Task: estimate the DFT-PBE result for orthorhombic Zr2SrBaO6 (#44).
Answer: calculated band gap 3.49 eV

Task: estimate the DFT-PBEsol result for tetragonal MoW7 (#115).
Answer: formation energy 0.09 eV per atom

Q: What does PET-OMat-S (machine-learned potential) give for Mn2Fe3Co3 (Pmm2)?
A: The volume is 10.3 Å³ per atom.

Task: estimate the PBE+D3 result for monoclinic BiAsN2F2 (#15) (shear strain of +1.5% between the [001] and [010] directions) (remark: doubtful: the k-points may have missed a band edge, or a crossing of bands).
Answer: electron effective mass 0.81 electron masses

Task: estimate the DFT (LDA) result for tetragonal TiCs2BrI5 (#107).
Answer: volume 36.5 Å³ per atom

Q: What does DFT-PBE give for CuPt-ordered AlGaAs2 (#160) (+1.5% [0001] uniaxial strain)?
A: The mean transverse strain is -0.273 %.

Q: What does DFT-PBE give for Rb5Hg3 (P3m1)?
A: The density is 3.379 g/cm³, the mean distance to the nearest neighbour is 3.720 Å, the lattice constant a is 5.064 Å and the mean distance from the Hg site to its first shell of neighbours is 3.445 Å.

Task: estimate the EAM (force field) result for orthorhombic MoW (#40) (uniaxial ε_[010] = +2.4%, ε⊥ = 0).
Answer: energy relative to the unstrained cell 13.02 meV/atom and uniaxial stress, positive in tension 10.43 GPa

Task: estimate the DFT-PBE result for Ta8Nb2Si5 (C2/m) (remark: doubtful: the cells may differ in a second way, such as a distortion that only some of them made, so their differences needn't come from the stated change).
Answer: density of states within about 0.4 eV of the Fermi level 0.460 states/eV per atom

Q: What does DFT-PBEsol give for rhombohedral Zn2KBO3Cl2 (#155)?
A: The lattice constant a is 4.955 Å, the lattice constant c is 25.81 Å, the density is 2.720 g/cm³, the mean distance to the nearest neighbour is 1.893 Å, the shortest distance from O to its first shell of neighbours is 1.377 Å and the longest distance from O to its first shell of neighbours is 1.377 Å.
Experimentally, Zn2KBO3Cl2 (R32) has a = 4.962, c = 26.386 Å (293 K, X-ray diffraction).

Task: estimate the DFT-PBE result for eta-Hf3N2 (#166) (+2% [0001] uniaxial strain).
Answer: density of states within about 0.2 eV of the Fermi level 0.331 states/eV per atom, energy relative to the unstrained cell 5.619 meV/atom and uniaxial stress, positive in tension 6.394 GPa

Task: estimate the MACE-MPA-0 (machine-learned potential) result for hexagonal CrN (#187).
Answer: volume 8.0 Å³ per atom
Experimentally, CrN (Fm-3m) has a volume of 8.92 Å³/atom (diffraction).